Zn4Nd2Sb2As3 (R-3m)
functional: r2SCAN
remark: 4f levels left out
calculated electronic band gap: 0.00 eV

Hg2Cs2I5Br (P1)
functional: HSE06
calculated electronic band gap: 2.83 eV

RbPrSe2 (R-3m)
functional: PBE
remark: 4f levels left out
calculated electronic band gap: 1.90 eV

FeAuC2O6 (P-1)
functional: r²SCANh
calculated electronic band gap: 1.89 eV

KLi2P (R-3m)
functional: r2SCAN
calculated electronic band gap: 1.07 eV

Mn2RbAsS (Cmmm)
functional: r²SCAN+rVV10
calculated electronic band gap: 1.23 eV

Ta5Ge3B (P63/mcm), no spin
functional: PBE
calculated electronic band gap: 0.00 eV

MnCN2 (Pnma)
functional: r²SCAN+rVV10
calculated electronic band gap: 2.50 eV
experiment: MnCN2 (R-3m): band gap = 3.4 eV (powder, 295 K, N K-edge X-ray emission and absorption)

HeK4ZnAs2 (R-3m)
functional: HSE06
calculated electronic band gap: 1.74 eV

BNO4 (P3121)
functional: HSE06
calculated electronic band gap: 7.97 eV

CdCl2-type CdBr2
functional: HSE06
calculated electronic band gap: 3.94 eV
experiment: optical gap = 4.96 eV (lowest exciton absorption band)

Al3IrY3Si2 (P-62m)
functional: PBE
calculated electronic band gap: 0.00 eV

Bi2MgCaCs2 (P-4m2)
functional: r²SCAN+rVV10
calculated electronic band gap: 1.10 eV

VHgAgO4 (Imma)
functional: r²SCAN+U
calculated electronic band gap: 1.10 eV

SrZn2P2 (P-3m1)
functional: DD-RSH-CAM with spin-orbit coupling
calculated electronic band gap: 1.52 eV
experiment: optical gap = 1.7 eV (an indirect gap, at an unstated temperature, from a diffuse-reflectance Tauc plot, on a powder)

CaMgBiI (P-3m1)
functional: HSE06
calculated electronic band gap: 1.91 eV

WVNaO6 (P-1)
functional: HSE06
calculated electronic band gap: 4.42 eV

AlMoO(PO4)2 (I4cm)
functional: r²SCAN+U
calculated electronic band gap: 3.04 eV

CdBiNa3O5 (P-1)
functional: r2SCAN
calculated electronic band gap: 1.09 eV

PCl4Br (Cm)
functional: HSE06+D3
calculated electronic band gap: 3.74 eV

TmAlF6 (Imma)
functional: PBE
remark: 4f levels left out
calculated electronic band gap: 7.36 eV

PCl5 (R3m)
functional: r²SCAN+D4
calculated electronic band gap: 2.94 eV

TlC6F (P3m1)
functional: HSE06
calculated electronic band gap: 0.21 eV

Ta3Te (Pm-3n)
functional: PBE
calculated electronic band gap: 0.00 eV

Mn3Ba2Sb2O2 (I4/mmm)
functional: r2SCAN
calculated electronic band gap: 0.00 eV

Pt2BiKO6 (C2/m)
functional: r2SCAN
calculated electronic band gap: 0.51 eV

Ta3HfO6 (R-3)
functional: r2SCAN
calculated electronic band gap: 1.38 eV

AlCr2Si3 (C2), no spin
functional: r2SCAN
calculated electronic band gap: 0.00 eV

Ti2BiKO6 (Amm2)
functional: HSE06
calculated electronic band gap: 4.05 eV
experiment: K0.5Bi0.5TiO3 (alloy, P4mm): optical gap = 3.01 eV (ceramic, direct, UV-visible)

AgCsF4 (I4/mcm)
functional: r²SCANh
calculated electronic band gap: 3.59 eV

NbAgCs2S4 (I-4)
functional: r²SCAN+rVV10
calculated electronic band gap: 1.63 eV

Y2CaO4 (Cmcm)
functional: HSE06
calculated electronic band gap: 4.72 eV